compound, symmetry, system, lab value, theory, remark, result
SnPb8SiGe2, I4/mmm, -, -, GGA-PBE, -, density of states within about 0.4 eV of the Fermi level 0.404 states/eV per atom; energy of mixing from Pb4SiGe and Pb4SnGe in the P4/mmm structure 0.472 meV/atom
Bi3SbS3Te3, -, "neutral vacant S site (next to 5 Bi and 1 Sb) in a sheet, supercell of 20 atoms", -, HSE06@PBE, doubtful, ionization potential 4.86 eV
chalcopyrite MgSiAs2, -, -, -, PBE+D3, -, formation energy -0.34 eV/atom
PbGeCSi(11-20) slab, R3m, 7.6 Å thick film, -, GGA-PBEsol, -, mean distance to the nearest neighbour 2.046 Å; distance between the film's outermost nuclei 6.699 Å; shortest distance between two atoms 1.768 Å
Mg5ZnO6, Cmmm, -, -, GGA-PBEsol, -, lattice constant a 4.222 Å; lattice constant b 12.67 Å; lattice constant c 4.221 Å; density 4.163 g/cm³; mean distance to the nearest neighbour 2.102 Å; shortest distance between two atoms 2.094 Å
ZrO2, P42/nmc, "(101) surface, 8.8 Å film", -, HSE, -, ionization potential 7.77 eV
Hg3Ca3AsP2, P-62m, -, -, PET-MAD-S 1.6 (machine-learned potential), -, highest zone-centre vibration of the computed cell 192.2 cm⁻¹
ZnCs2S2O6, R-3m, -, -, GGA-PBEsol, -, volume 16.5 Å³/atom
Sn2SeTe(11-20) slab, R-3m, 4.3 Å thick film, -, GGA-PBEsol, -, ionization potential 4.78 eV
Ga3Au2Pt, C2, -, -, GGA-PBEsol, doubtful: the cell and its end members may not have kept one structure, energy of mixing from AuGa and PtGa in the Amm2 structure 15.43 meV/atom
alpha-AlLiO2(11-20) slab, R-3m, 4.2 Å thick film, -, GGA-PBE, -, mean distance to the nearest neighbour 1.866 Å; distance between the film's outermost nuclei 2.831 Å; shortest distance between two atoms 1.758 Å
Mg3SeO6, R-3, -, -, GGA-PBE, -, computed band gap 2.54 eV
Ge2SSe, P21/m, "ultrathin sheet, 2 layers thick", "bulk Ge2SSe (alloy, Pnma): smallest direct gap 1.38 eV (polarised absorption and photoreflectance)", HSE06@PBE, -, computed smallest direct gap 1.986 eV
SnSi4CGe4(100) slab, Imm2, 3.8 Å thick film, -, GGA-PBE, -, mean distance to the nearest neighbour 2.266 Å; distance between the film's outermost nuclei 3.399 Å; shortest distance between two atoms 1.804 Å
SnGeSe4, P2/m, "ultrathin sheet, 2 layers thick", -, LDA, -, work function 5.91 eV
Al4CoRu, R-3m, "Ge at the Al position (4-fold site), 25% Ge substitution", -, GGA-PBE, doubtful, lattice constant c 19.90 Å
CdAg2Li, Fm-3m, -, -, GGA-PBE, -, formation energy -0.19 eV/atom
In5P3Sb2, Imm2, "(100) surface, 6.5 Å film", -, PBEsol+D3(BJ), doubtful: it includes the strain energy of another functional's geometry, surface energy 0.83 J/m2
Sn2Ge2Se5S3, -, ultrathin sheet, -, GGA-PBEsol, -, formation energy -0.25 eV/atom
NiPdSi2(010) slab, Pmn21, 10.7 Å thick film, -, r²SCAN, -, computed band gap 0.00 eV
Heusler LiAg2Sn, Fm-3m, "Hf substituting for Sn, 1 in 8", -, GGA-PBE, -, density of states within about 0.4 eV of the Fermi level 0.296 states/eV per atom
TaTi(010) slab, Cmmm, 6.9 Å thick film, -, GGA-PBEsol, -, surface energy 2.28 J/m2
MgZnSSe, P3m1, "(11-20) surface, 10.0 Å film", -, HSE06@PBE, -, ionization potential 6.68 eV
tetrataenite (FeNi), -, "(101) facet, 4.1 Å thick film", -, r²SCAN, doubtful: it includes the strain energy of another functional's geometry, surface energy 2.27 J/m2
FeB-type MnB(001) slab, Pnma, 6.1 Å thick film, -, r²SCAN, -, magnetic moment 1.24 μB/atom
GaBi2SbTe6, Cm, -, -, r²SCAN, -, mean distance from Sb to its 6 nearest neighbours 3.158 Å; mean distance from Ga to its 6 nearest neighbours 3.011 Å
AlGa3O6, R3, -, -, SevenNet-0 (machine-learned potential), -, bulk modulus 206 GPa
SnCo2V2Si, P-4m2, -, -, GGA-PBE, -, highest zone-centre vibration of the computed cell 347.5 cm⁻¹; energy of mixing from VCoSi and VCoSn in the F-43m structure 45.56 meV/atom
InGa3As4, P-43m, -, -, PET-OMat-S+D3(BJ) (machine-learned potential), -, volume 24.3 Å³/atom
Sn5Ge4Si, Cm, -, -, r²SCAN, -, density of states within about 0.4 eV of the Fermi level 0.066 states/eV per atom
HgBaO2(11-20) slab, R-3m, 8.4 Å thick film, -, PBE0@PBE, -, computed smallest direct gap 4.622 eV
Al3Cu2Ni, -, "film with its surfaces parallel to the (10-10) planes, ~7 Å thick ({211} of the parent cubic lattice)", -, r²SCAN, -, work function 4.40 eV